DFT results

Calculations on Mo2CoW in C2/m with MACE-MPA-0 (machine-learned potential) yield a shear modulus (Hill average) of 72.38 GPa, a Young's modulus (Hill average) of 197.7 GPa and a highest zone-centre vibration of the computed cell of 221.3 cm⁻¹.
Calculations on Si3Ge5 in P-43m with PBEsol yield a shear modulus (Hill average) of 54.11 GPa, a Young's modulus (Hill average) of 132.0 GPa, a Poisson's ratio (Hill average) of 0.219, a Vickers hardness (empirical estimate) of 8.171 GPa, a longitudinal speed of sound in a polycrystal of 5.946 km/s and a transverse speed of sound in a polycrystal of 3.565 km/s.
When GaSb (F-43m) is measured, the shear modulus is 34.2 GPa (isotropic average of measured elastic constants), the Young's modulus is 88 GPa (zincblende, isotropic polycrystal average), the C11 is 88.5 GPa (ZnS type, single crystal, adiabatic), the C12 is 40.4 GPa (ZnS type, single crystal, adiabatic), the C44 is 43.22 GPa (single crystal, 300 K) and the Poisson's ratio is 0.3 (sphalerite). With r2SCAN, we obtain for zincblende gallium antimonide in F-43m a shear modulus (Hill average) of 35.02 GPa, a Young's modulus (Hill average) of 86.55 GPa, an elastic constant C11 of 88.24 GPa, an elastic constant C12 of 37.76 GPa, an elastic constant C44 of 43.61 GPa and a Poisson's ratio (Hill average) of 0.236.
With GFN1-xTB (tight binding), we obtain for SnSi7Ge8 in F-43m a shear modulus (Hill average) of 35.57 GPa, a Young's modulus (Hill average) of 92.12 GPa, an elastic constant C11 of 110.3 GPa, an elastic constant C12 of 57.13 GPa, an elastic constant C44 of 43.21 GPa and a Poisson's ratio (Hill average) of 0.295.